ScTaO4 (space group P2/m), neutral Ta vacancy, 24-atom cell by r2SCAN+rVV10 (remark: doubtful: the cell, or its vacuum, may be too small for this result) → theoretical widest gap in the density of states around E_F 2.731 eV, theoretical occupied-unoccupied gap 1.225 eV
SrBi₂ZrO₆ (space group R3, no. 146) by HSE06 hybrid DFT → theoretical widest gap in the density of states around E_F 4.322 eV, theoretical occupied-unoccupied gap 4.322 eV
digallium pentatelluride (space group I4/m, no. 87), Ga-site Cr (CrGa), sublattice concentration 1/8 by vdW-DF2 (remark: doubtful) → theoretical widest gap in the density of states around E_F 0.218 eV [measured: Ga2Te5 (I4/m): smallest direct gap 1.36 eV (film, optical absorption corrected for scattering)]
chalcopyrite zinc tin diarsenide by HSE06 hybrid DFT → theoretical widest gap in the density of states around E_F 0.729 eV, theoretical occupied-unoccupied gap 0.729 eV [measured: band gap 0.7 eV]
rhombohedral Bi2Se3 (space group R-3m), C substituting for Se (3-fold site), 4.76% C by DFT-LDA (remark: doubtful: the moment doesn't fit the electron count, so bands are partly filled on this k-mesh) → theoretical widest gap in the density of states around E_F 0.236 eV, theoretical occupied-unoccupied gap 0.000 eV [measured: undoped Bi2Se3 (tetradymite, R-3m): band gap 0.27 eV (298 K)]
Y₂LuScO₆ (space group P6̄m2, no. 187), neutral O-site vacancy (VO) (next to 3 Sc), cell size N_atoms = 30 by DD-RSH-CAM → theoretical widest gap in the density of states around E_F 2.862 eV, theoretical occupied-unoccupied gap 2.736 eV
Ga2S2Se (space group I41md), neutral S vacancy, 40-atom cell by HSE06 hybrid DFT → theoretical widest gap in the density of states around E_F 2.797 eV, theoretical occupied-unoccupied gap 2.797 eV
Ge₂Si₃ (space group I4̄m2, no. 119) by DD-r2SCANH → theoretical widest gap in the density of states around E_F 0.968 eV, theoretical occupied-unoccupied gap 0.968 eV
stannite-type copper cadmium tin selenide, Cu-site Co (CoCu), sublattice concentration 1/8 by HSE06 hybrid DFT (remark: doubtful: the moment doesn't fit the electron count, so bands are partly filled on this k-mesh) → theoretical widest gap in the density of states around E_F 0.531 eV, theoretical occupied-unoccupied gap 0.000 eV, net μ_spin per cell 2.745 Bohr magnetons, maximum local spin moment 2.504 Bohr magnetons [measured: undoped Cu2CdSnSe4 (stannite, I-42m): band gap 0.94 eV (direct)]
CsInF₃ (space group R3̄, no. 148), F-site Cl (ClF), sublattice concentration 1/18 by HSE06 hybrid DFT → theoretical widest gap in the density of states around E_F 3.897 eV, theoretical occupied-unoccupied gap 3.897 eV
zinc selenogallate (space group P4̄2m, no. 111) by r2SCAN+D3(BJ)-ATM → theoretical widest gap in the density of states around E_F 1.743 eV, theoretical occupied-unoccupied gap 1.743 eV [measured: ZnGa2Se4 (phase not stated): band gap 2.2 eV (298 K, approximate)]
ScIn₆AlN₈ (space group C2/m, no. 12), In-site Cd (CdIn) (site 2 of 3), sublattice concentration 1/12 by r2SCAN meta-GGA → theoretical widest gap in the density of states around E_F 0.894 eV, theoretical occupied-unoccupied gap 0.000 eV